Al₃As₂In₃N₄ [P3m1], +1.5% biaxial strain in the (0001) plane
functional: DFT (r2SCAN)
unit-cell edge length a: 3.676 Å
c: 17.56 Å
ρ: 5.103 g/cm3
mean nearest-neighbour distance: 2.119 Å
shortest As nearest-neighbour distance: 2.348 Å
longest center-to-vertex distance in the As coordination polyhedron: 2.647 Å

AgAlCuPt [Pmmm]
functional: optB88-vdW
lowest optical phonon frequency at Γ (imaginary shown as negative): 68.76 cm⁻¹

N₂O₆Zn [Pa3̄]
functional: DFT (PBEsol)
mean atomic volume: 12 Å³/atom

Mo₂S₃Se, two-dimensional (2D) nanosheet, +2% biaxial strain in its plane
functional: DFT (PBEsol)
remark: doubtful
ionization potential: 5.9 eV

Ta3Nb2C5 [Cm], +0.5% uniaxial strain along [001]
functional: DFT (PBEsol)
longest center-to-vertex distance in the Ta coordination polyhedron: 2.264 Å
average transverse strain: -0.174 %

GaSSeTl [P6̄m2]
functional: r²SCAN+rVV10
remark: without LO-TO splitting
ω_max(Γ): 319 cm⁻¹

Ag₄Li₂NiPt [R3̄m]
functional: DFT (PBE)
mean atomic volume: 16 Å³/atom

GaInTe₂, two-dimensional (2D) nanosheet
functional: DFT (PBEsol)
mean in-plane stiffness (2D Young's modulus): 48.71 N/m

HfNbS₄, two-dimensional (2D) nanosheet, on the lattice of HfNbSe4
functional: MS2
work function Φ: 5.5 eV

NaMgAs [P4/nmm]
functional: WC
mean atomic volume: 23 Å³/atom
observed: volume = 23.26 Å³/atom (diffraction)

AlGaN₂ [P3m1]
functional: DFT (PBEsol)
modulus of rigidity (Hill average): 112.3 GPa
modulus of elasticity (Hill average): 282.8 GPa
elastic stiffness coefficient c11: 361.1 GPa
elastic stiffness coefficient c12: 132.4 GPa
elastic stiffness coefficient c13: 98.65 GPa

HfWO5 [Pmc21]
functional: DFT (r2SCAN)
remark: doubtful: it includes the strain energy of another functional's geometry
enthalpy of formation: -2.8 eV atom⁻¹

Co₂NiSi₆ [P3̄m1]
functional: DFT (PBEsol)
mean atomic volume: 13 Å³/atom

Hf3ZrS3Se5 [P3m1], +2.4% biaxial strain in the (0001) plane
functional: PBE+D3(BJ)
calculated minimum direct energy gap: 1.153 eV

BiI₄Li [Imma], +1% biaxial strain in the (001) plane
functional: DFT (r2SCAN)
hole effective mass (harmonic mean over directions): 0.819 m₀
E_strain: 0.410 meV/atom
half-trace of the in-plane stress tensor (compression negative): 0.185 GPa

Ca₂STe [P6̄m2]
functional: MACE-MPA-0 (machine-learned potential)
lowest optical phonon frequency at Γ (imaginary shown as negative): 42.13 cm⁻¹

BiSb₃SeTe₅ [R3m]
functional: PBE+D3(BJ)
mean atomic volume: 31 Å³/atom

Ag₂AsPPb [P4mm]
functional: DFT (LDA)
mean atomic volume: 23 Å³/atom

GeMg₂O₆Sn [R3], -1% uniaxial strain along [11-20]
functional: SevenNet-0 (machine-learned potential)
E_strain: 0.745 meV/atom
uniaxial normal stress (compression negative): -2.158 GPa

C₄Ta₃W [R3̄m], -2% uniaxial strain along [0001]
functional: DFT (PBEsol)
unit-cell edge length a: 3.145 Å
c: 29.97 Å
ρ: 15.04 g/cm3
mean nearest-neighbour distance: 2.197 Å
shortest Ta nearest-neighbour distance: 2.204 Å
longest center-to-vertex distance in the Ta coordination polyhedron: 2.216 Å

Ge₃V [Pm3̄n], +2.4% uniaxial strain along [111]
functional: DFT (LDA)
near-Fermi-level density of states (DOS, window half-width ≈ 0.2 eV): 0.680 states/eV per atom
spin polarization near the Fermi level: -26.17 %
largest local spin magnetic moment μ_spin: 1.216 μ_B

CdZn2Te3 [Cm], Cm order with 50% unlike pairs
functional: PET-OMat-S (machine-learned potential)
enthalpy of formation: -0.5 eV atom⁻¹

In2AlAsSb2 [P3m1]
functional: DFT (LDA)
mean atomic volume: 30 Å³/atom

Sb2SeTe2, sheet, +2.4% biaxial strain in its plane
functional: hybrid DFT (HSE06)
calculated band gap: 0.8 eV